iridium(IV) oxide (IrO2) (P42/mnm), +1% [001] uniaxial strain by PBEsol (remark: without LO-TO splitting) => highest-frequency Γ mode without LO–TO splitting 748 1/cm; vs expt.: unstrained IrO2 (rutile, P42/mnm): highest zone-centre phonon = 752 cm⁻¹ (A1g, highest of Raman-active modes only, Raman scattering)
Mo4Se5Te3 (Pm), under biaxial strain of -1% in the (001) plane by r2SCAN+D3(BJ)-ATM (remark: without LO-TO splitting) => highest-frequency Γ mode without LO–TO splitting 339 1/cm
MgZn5Te6 (Pmm2) by PBEsol (remark: without LO-TO splitting) => highest-frequency Γ mode without LO–TO splitting 269 1/cm
α-quartz germanium(IV) oxide (P3221) by PBE (remark: without LO-TO splitting) => highest-frequency Γ mode without LO–TO splitting 882 1/cm; vs expt.: highest zone-centre phonon = 960 cm⁻¹ (Raman)
cubic strontium titanium trioxide (Pm-3m) by PBE (remark: without LO-TO splitting) => highest-frequency Γ mode without LO–TO splitting 510 1/cm; vs expt.: highest zone-centre phonon = 546 cm⁻¹ (cubic perovskite, earlier experimental reports)
wurtzite indium mononitride, -0.75% [1-100] uniaxial strain by PET-OMat-S (machine-learned potential) (remark: without LO-TO splitting) => highest-frequency Γ mode without LO–TO splitting 540 1/cm; vs expt.: InN (F-43m): highest zone-centre phonon = 457 cm⁻¹ (film, Raman scattering)
TiNbNi2Si4 (P2/m) by MACE-MPA-0 (machine-learned potential) (remark: without LO-TO splitting) => highest-frequency Γ mode without LO–TO splitting 385 1/cm
SnGe (C2/m), under biaxial strain of +4.5% in the (010) plane, other dimensions fixed by PBEsol (remark: without LO-TO splitting) => highest-frequency Γ mode without LO–TO splitting 143 1/cm
MgZnO2 (P3m1), under biaxial strain of +3% in the (0001) plane, other dimensions fixed by LDA (remark: without LO-TO splitting) => highest-frequency Γ mode without LO–TO splitting 504 1/cm
NaBeSb (P63/mmc), under biaxial strain of -2.4% in the (0001) plane, other dimensions fixed by SevenNet-0+D3(BJ) (machine-learned potential) (remark: without LO-TO splitting) => highest-frequency Γ mode without LO–TO splitting 428 1/cm
dicesium tin hexaiodide double perovskite, under biaxial strain of -1% in the (110) plane by MACE-MPA-0 (machine-learned potential) (remark: without LO-TO splitting) => highest-frequency Γ mode without LO–TO splitting 149 1/cm
Pb2CGe (R3m) by WC (remark: without LO-TO splitting) => highest-frequency Γ mode without LO–TO splitting 435 1/cm
NbMoCo10 (R-3) by SevenNet-0 (machine-learned potential) (remark: without LO-TO splitting) => highest-frequency Γ mode without LO–TO splitting 256 1/cm
cubic calcium zirconium trioxide by PBE (remark: without LO-TO splitting) => highest-frequency Γ mode without LO–TO splitting 582 1/cm
α-aluminium trifluoride by PBE (remark: without LO-TO splitting) => highest-frequency Γ mode without LO–TO splitting 685 1/cm
CdAl (R-3m) by optB88-vdW (remark: doubtful: the k-mesh, or the interpolation on it, may be too coarse; without LO-TO splitting) => highest-frequency Γ mode without LO–TO splitting 159 1/cm